We ran rSCAN on rhombohedral Al₃NO₇ [R3m, No. 160] (remark: doubtful) and found that its reciprocal of the direction-averaged inverse hole effective mass is 3.327 m_0. We ran r²SCAN on tetragonal V₄Mo₃Mn [P4/mmm, No. 123] and found that its ΔH_f is -0.10 eV/atom. We ran vdW-DF on tetragonal MoIr₃Pt₄ [I4/mmm, No. 139] and found that its density of electronic states g(E) within roughly 0.2 eV on either side of the Fermi level is 1.179 states/eV per atom. We ran BEEF-vdW on Cu3Au-type TiIr₃ (pressure: 2 GPa) and found that its bulk modulus is 293 GPa. We ran HSEsol on tetragonal Pt₅Ni₃ [I4̄m2, No. 119] and found that its calculated energy gap is 0.00 eV. We ran SevenNet-0 (machine-learned potential) on tetragonal Mn₂Ni₄SiGe [P4/mmm, No. 123] and found that its bulk modulus is 145 GPa. When tetragonal Bi₂O₂Te [I4/mmm, No. 139] is calculated with HSE06, the unit cell dimension a is 3.971 Å, the c is 12.71 Å, the mass per unit volume is 9.569 g/cm3, the mean NN distance is 2.550 Å, the minimum first-shell distance around Te is 3.422 Å and the longest Te bond length in the first coordination shell is 4.400 Å. In experiments on it, a = 3.98, c = 12.7 Å (tetragonal layered). When Ni5Co2Sn [I4/mmm] is calculated with PBEsol, the volume per atom is 11.4 A^3/atom.